CeSi (cerium monosilicide) (#62) | PET-OMATPES (a learned potential that was trained on r²SCAN), at its own relaxed structure and not DFT's | formation energy from the elements -0.75 eV per atom
chalcopyrite copper aluminium disulphide (#122) | rev-vdW-DF2 | formation energy from the elements -0.89 eV per atom
C15 ScNi2 | BEEF-vdW | formation energy from the elements -0.52 eV per atom [measured: formation enthalpy = -129 kJ/mol, or -0.446 eV per atom (give or take 0.024, by direct synthesis calorimetry)]
C14 HfMn2 | BEEF-vdW, with its ensemble's spread | formation energy from the elements -0.25 eV per atom [measured: formation enthalpy = -60.9 kJ/mol (powder, high-temperature direct synthesis calorimetry)]
rock-salt ThN (Fm-3m) | BEEF-vdW, with its ensemble's spread | formation energy from the elements -1.52 eV per atom [measured: formation enthalpy = -93.5 kcal/mol (single crystal, 298 K)]
rhombohedral cesium trichlorogermanate (#160) | vdW-DF3-opt2 | formation energy from the elements -1.55 eV per atom
rutile-type ruthenia | r²SCAN+rVV10 | formation energy from the elements -1.24 eV per atom [measured: formation enthalpy = -72.8 kcal/mol (298 K)]
CdSc2S4 (Fd-3m) | HSEsol | formation energy from the elements -1.80 eV per atom
phenacite-type zinc orthogermanate | revTPSS | formation energy from the elements -1.50 eV per atom
NaBaP3O9 (#19) | optB86b-vdW | formation energy from the elements -2.53 eV per atom
Mn2O3 (Pbca) | r²SCAN+D4 | formation energy from the elements -2.14 eV per atom [measured: formation enthalpy = -958 kJ/mol, or -1.99 eV/atom (orthorhombic)]
alpha-MgH2 (P42/mnm) | rVV10 | formation energy from the elements -0.27 eV per atom [measured: formation enthalpy = -75.3 kJ/mol (298.15 K)]
phase II caesium nitrate | r²SCAN+D4 | formation energy from the elements -1.11 eV per atom [measured: formation enthalpy = -506 kJ/mol, or -1.049 eV/atom (298 K)]
SrB4O7 (strontium tetraborate) (#31) | vdW-DF3-opt2 | formation energy from the elements -2.81 eV per atom [measured: formation enthalpy = -3332.6 kJ/mol, or -2.8783 eV/atom (orthorhombic, 298 K)]
orpiment (arsenious sulfide) | r2SCAN meta-GGA | formation energy from the elements -0.17 eV per atom [measured: formation enthalpy = -96.2 kJ/mol, or -0.199 eV/atom (orpiment, 298.15 K)]
double perovskite strontium aluminum niobate | r²SCAN+rVV10 | formation energy from the elements -3.37 eV per atom